{"formula": "(010)-oriented orthorhombic Sr₃Al₂Si₂ surface", "sg": "Immm", "case": "11.9 Å thick film", "xc": "GGA-PBEsol", "density of states within about 0.2 eV of the Fermi level [states/eV per atom]": 0.465}
{"formula": "tetragonal La₂Cu₃Ga₄Al", "sg": "P4̄m2", "case": "V_Cu (q = 0) defect (4-fold site), 30 atoms per supercell", "xc": "r²SCAN", "density of states within about 0.4 eV of the Fermi level [states/eV per atom]": 0.446}
{"formula": "orthorhombic VS", "sg": "Pnma", "xc": "r²SCAN", "lattice constant a [Å]": 5.850, "lattice constant b [Å]": 3.210, "lattice constant c [Å]": 5.760, "density [g/cm³]": 5.096, "mean distance to the nearest neighbour [Å]": 2.323, "mean distance from S to its 6 nearest neighbours [Å]": 2.416, "experiment": "a = 5.854, b = 3.31, c = 5.825 Å (diffraction, on the paper's own axes); VS (hexagonal, P63/mmc): density 4.89 g/cm³ (theoretical density)"}
{"formula": "chalcopyrite ZnGeP₂", "case": "Ni_Zn defect, substitution level 1/8", "xc": "r²SCAN", "remark": "doubtful: the moment doesn't fit the electron count, so bands are partly filled on this k-mesh", "net spin moment of the cell [μB]": 1.333, "largest spin moment on one atom [μB]": 0.697}
{"formula": "Pd2Sn", "sg": "Pnma", "case": "Pb substituting for Sn, 1 in 8", "xc": "GGA-PBEsol", "substitution energy [eV]": 1.05}
{"formula": "Ni₅Ge", "case": "(100)-oriented film, t ≈ 11 Å, outermost Ni atoms replaced with Co", "xc": "GGA-PBEsol", "mean distance to the nearest neighbour [Å]": 2.402, "height between the outermost atoms [Å]": 9.646, "distance from a replaced site to the nearest atom of the rest of the film [Å]": 2.363}
{"formula": "chalcopyrite MgGeP₂", "case": "Ag_Mg defect, substitution level 1/10", "xc": "HSE", "remark": "doubtful: it includes the strain energy of another functional's geometry", "substitution energy [eV]": 2.31}
{"formula": "Au8CdInSb6", "sg": "Immm", "xc": "WC", "density of states within about 0.4 eV of the Fermi level [states/eV per atom]": 0.448}
{"formula": "tetragonal GaGe₂Sb", "sg": "I4̄2d", "case": "Sb_Ga (q = 0) defect, 32 atoms per supercell", "xc": "HSE", "density of states within about 0.4 eV of the Fermi level [states/eV per atom]": 0.250}
{"formula": "(110)-oriented cubic TaMoNiAl surface", "sg": "F4̄3m", "case": "4.3 Å thick film", "xc": "r2SCAN+rVV10", "density of states within about 0.2 eV of the Fermi level [states/eV per atom]": 0.669}
{"formula": "trigonal Al₆P₂As₃Sb", "sg": "P3m1", "case": "Ge_As defect (site 3 of 3), substitution level 1/9", "xc": "HSE", "theoretical widest gap near the Fermi level [eV]": 1.138, "theoretical gap between filled and empty levels [eV]": 0.000}
{"formula": "tetragonal Zr₂Pd₉Cu", "sg": "P4/mmm", "case": "V_Zr (q = 0) defect, 24-atom supercell, referenced to the pure elements", "xc": "rMS-RPBEl", "remark": "doubtful: it includes the strain energy of another functional's geometry", "defect formation energy [eV]": 5.35}
{"formula": "Ti4FeNi", "sg": "Cmmm", "case": "(010) surface, 14.3 Å film", "xc": "GGA-PBEsol", "surface energy [J/m²]": 2.25}
{"formula": "(110)-oriented orthorhombic FeCoPt₂ surface", "sg": "Pmmm", "case": "8.7 Å thick film", "xc": "EAM (force field)", "surface energy [J/m²]": 2.46}
{"formula": "(112̄0)-oriented rhombohedral ScMoO₂ surface", "sg": "R3̄m", "case": "6.0 Å thick film", "xc": "HSE", "theoretical smallest direct gap [eV]": 0.659}
{"formula": "tetragonal Co₂HfSi₂", "sg": "I4/mmm", "case": "Au_Si defect, substitution level 1/10", "xc": "PBEsol+DMFT", "largest lasting moment of a d shell in the paramagnet [μB]": 0.118, "largest instantaneous moment of a d shell [μB]": 1.376}
{"formula": "hexagonal Ca₅P₃H", "sg": "P6₃/mcm", "case": "V_Ca (q = 0) defect (14-fold site), 36-atom supercell, referenced to the pure elements", "xc": "r²SCAN", "defect formation energy [eV]": 3.65}
{"formula": "trigonal Ta₂Pt₂Se₅Te₃", "sg": "P3m1", "xc": "r²SCAN", "density of states within about 0.4 eV of the Fermi level [states/eV per atom]": 0.393}
{"formula": "(110)-oriented cubic HfIrCuAl surface", "sg": "F4̄3m", "case": "4.4 Å thick film", "xc": "GGA-PBEsol", "work function [eV]": 4.05}
{"formula": "TiWN", "sg": "I41md", "case": "(110) surface, 7.4 Å film", "xc": "DFT-LDA", "density of states within about 0.2 eV of the Fermi level [states/eV per atom]": 0.801}
{"formula": "Hf2NbC3", "sg": "P-3m1", "case": "neutral Hf vacancy, 24-atom cell, from the pure elements", "xc": "DFT-LDA", "remark": "doubtful: it includes the strain energy of another functional's geometry", "defect formation energy [eV]": 8.66}
{"formula": "triclinic Zn₂InAl₃O₈", "sg": "P1", "case": "Ga_Al defect (site 3 of 3), substitution level 1/6", "xc": "DFT-LDA", "remark": "doubtful: it includes the strain energy of another functional's geometry", "substitution energy [eV]": 3.11}
{"formula": "tetragonal Be₁₂Pd", "sg": "I4/mmm", "case": "V_Be (q = 0) defect (site 2 of 3), 52-site supercell, μ_Be at the Be-rich limit", "xc": "r²SCAN", "defect formation energy [eV]": 0.39}
{"formula": "monoclinic Pd₂NiTe₆", "sg": "C2/m", "xc": "optB88-vdW", "remark": "doubtful: it includes the strain energy of another functional's geometry", "energy of formation [eV per atom]": -0.12}
{"formula": "(112̄0)-oriented rhombohedral Sr₂PtNiO₆ surface", "sg": "R3̄", "case": "11.1 Å thick film", "xc": "HSEsol", "electron affinity [eV]": 5.66}
{"formula": "hexagonal Ba₂Cu₆P₃", "sg": "P6̄2m", "xc": "GGA-PBEsol", "energy of formation [eV per atom]": -0.45}
{"formula": "AlBN2", "sg": "R3m", "xc": "HSE", "volume [Å³ per atom]": 8.1}
{"formula": "V3Mo2Ru", "sg": "Cmmm", "case": "(010) surface, 6.4 Å film", "xc": "HSE", "theoretical band gap [eV]": 0.00}
{"formula": "monoclinic CsKNa₁₀As₄", "sg": "C2/m", "xc": "GGA-PBEsol", "mean distance from Cs to its 8 nearest neighbours [Å]": 3.819, "mean distance from K to its 8 nearest neighbours [Å]": 3.801}
{"formula": "monoclinic BiSb₃Se₄Te₂", "sg": "Cm", "case": "Cl_Se defect (site 2 of 4), substitution level 1/12", "xc": "PET-OMat-S+D3(BJ) (machine-learned potential)", "substitution energy [eV]": -0.74}
{"formula": "(010)-oriented monoclinic Sn₆SSe₅ surface", "sg": "C2/m", "case": "12.6 Å thick film", "xc": "HISS", "theoretical band gap [eV]": 1.22}
{"formula": "Pb2ZrTiO6", "sg": "P4mm", "xc": "r²SCAN", "lattice constant a [Å]": 4.012, "lattice constant c [Å]": 8.488}